First-principles data

When Cu2InGaO4 (P-3m1) is calculated with B3PW91, the calculated lowest direct band-gap energy E_dir is 2.997 eV.
When ordered W0.875Mo0.125 (C2/m, no. 12) (biaxially strained by -2.4% in the (001) plane) is calculated with PBEsol, the atomic volume is 15 A^3/atom.
When BiIn3Se2Te4 (Imm2, no. 44) is calculated with r2SCAN, the E_form is -0.2 eV atom⁻¹.
When AgZr2 (Cmmm) is calculated with PBE, the D_calc is 7.654 g/cm³, the average nearest-neighbor distance ⟨dNN⟩ is 3.031 Å, the a-axis lattice constant is 4.344 Å, the lattice parameter b is 13.27 Å and the cell length c is 4.370 Å.
We ran PBE on CuZnH3 (Pm-3m) and found that its atomic volume is 9 A^3/atom.
When ZrHf3Si8 (C222) is calculated with PBEsol, the D_calc is 7.427 g/cm³, the average nearest-neighbor distance ⟨dNN⟩ is 2.626 Å, the a-axis lattice constant is 5.022 Å, the lattice parameter b is 8.868 Å, the cell length c is 8.548 Å and the mean distance between the Hf site and its first-shell neighbors is 2.905 Å.
When InBiS2 (P-6m2) is calculated with PBEsol, the near-Fermi-level density of states (DOS, window half-width ≈ 0.2 eV) is 0.226 states/eV per atom and the average band velocity magnitude at EF is 3.955 10⁵ m/s.
We ran SevenNet-0 (machine-learned potential) on TaW3 (P2/m, no. 10) and found that its K0 is 282 GPa.
We ran rigid-ion Morse (force field) on Li2CoGeO4 (P2/m) (-1% uniaxial strain along [010]) and found that its atomic volume is 9 A^3/atom.
When KYPt2Bi2 (Pmm2, no. 25) is calculated with PBE, the near-Fermi-level density of states (DOS, window half-width ≈ 0.2 eV) is 0.304 states/eV per atom.
When NaMnZr2F11 (C2/m, no. 12) is calculated with r2SCAN, the largest local magnetic moment (spin contribution) is 4.640 Bohr magnetons.
When Mn4GaAlB4 (Cmmm, no. 65) (+2% biaxial strain parallel to (010), zero out-of-plane strain) is calculated with PBEsol (remark: doubtful), the energy difference ΔE with respect to the unstrained lattice is 11.60 meV/atom.
We ran r2SCAN+rVV10 on WSnTe4 (Pmn21, no. 31) (remark: doubtful: it includes the strain energy of another functional's geometry) and found that its E_form is 0.0 eV atom⁻¹.
When Nb3Br8 (R-3m) (+2% biaxial strain in the (0001) plane) is calculated with LDA, the atomic volume is 25 A^3/atom. In the lab, unstrained Nb3Br8 (R-3m) shows a volume of 25.64 Å³/atom (diffraction).
When ordered Ge0.25Si0.75O2 (C2, no. 5) is calculated with RPBE, the harmonic mean of the directional hole effective masses is 2.463 m_0.
When Mg2SnSiO6 (R3) is calculated with rigid-ion Morse (force field), the elastic stiffness c44 is 51.59 GPa, the Poisson's ratio (Voigt–Reuss–Hill average) is 0.302, the longitudinal sound speed in the polycrystalline material is 7.476 km/s, the polycrystalline transverse sound velocity is 3.980 km/s and the ΘD (elastic) is 608.1 K.